DFT results

| compound | symmetry | case | method | remark | result | experimental value |
|---|---|---|---|---|---|---|
| gallium(III) iodide | - | nanosheet | DFT-PBE | - | ionization energy 6.2 eV | - |
| vanadium(II) oxide | I4/mmm | - | DFT-PBE | - | lattice constant a 3.034 Å; lattice constant c 4.271 Å; density 5.652 g/cm³; mean distance to the nearest neighbour 2.136 Å; shortest distance from V to its first shell of neighbours 2.136 Å; longest distance from V to its first shell of neighbours 2.146 Å | VO (NaCl structure, Fm-3m): density = 5.6 g/cm³ (about 15% Schottky vacancies, pyknometry) |
| Mg10GeBi | C2 | +1.6% biaxial strain in the (001) plane | DFT (LDA) | - | density of states within about 0.4 eV of the Fermi level 0.419 states/eV per atom; mean in-plane stress, positive in tension 1.040 GPa | - |
| Fe₉Co₃O₁₆ | P-4m2 | - | DFT (r2SCAN) | - | net magnetic moment 0.9 μB/atom | - |
| ZrRu3C | Pm-3m | at 6 GPa | DFT-PBE | - | density of states within about 0.2 eV of the Fermi level 0.284 states/eV per atom | - |
| Hf₆CN₅ | C2/m | uniaxial [100] strain of -1.6% | DFT-PBEsol | - | density of states within about 0.4 eV of the Fermi level 0.255 states/eV per atom | - |
| cesium hexachloroplatinate(IV) | Fm-3m | uniaxial [001] strain of +0.75% | DFT-PBE | without LO-TO splitting | highest zone-center phonon frequency 317 cm-1 | unstrained Cs2PtCl6 (Fm-3m): highest zone-centre phonon = 335 cm⁻¹ (powder, Raman) |
| SnGeSi | P3m1 | uniaxial [0001] strain of +1.2% | DFT (r2SCAN) | - | mean transverse strain -0.207 % | - |
| β-InGaO₃ | - | - | DFT-PBEsol | doubtful | hole mass (harmonic mean over directions) 1.874 m_e | - |
| CuAu-ordered GaAlN₂ | P-4m2 | under biaxial strain of -1.5% in the (110) plane, other dimensions fixed | GW (G0W0 from PBE) | - | calculated smallest direct gap 4.070 eV | - |
| GaBP₂ | P3m1 | (0001) plane strained biaxially by -1% | DFT (LDA) | - | volume 15 Å³/atom | - |
| Fe3CoPtNi | P3m1 | - | DFT-PBE | - | density of states within about 0.2 eV of the Fermi level 0.775 states/eV per atom; spin polarisation near the Fermi level -46.40 %; largest spin moment on one atom 2.690 μB | - |
| Sc2Ni2Sn | P4/mbm | -1.5% uniaxial strain along [001] | PET-OMAD-S (machine-learned potential) | - | volume 16 Å³/atom | unstrained Sc2Ni2Sn (P4/mbm): volume = 17.00 Å³/atom (diffraction) |
| Ga₄P₂AsSb | P-42m | - | SCAN | doubtful: it includes the strain energy of another functional's geometry | formation energy -0.3 eV/atom | - |
| Ru₂GeSi | P4/mmm | (110) plane strained biaxially by -1% | DFT-PBEsol | - | volume 13 Å³/atom | - |
| Sn₂ZrTiO₆ | Pmm2 | - | DFT (LDA) | doubtful | hole mass (harmonic mean over directions) 0.472 m_e | - |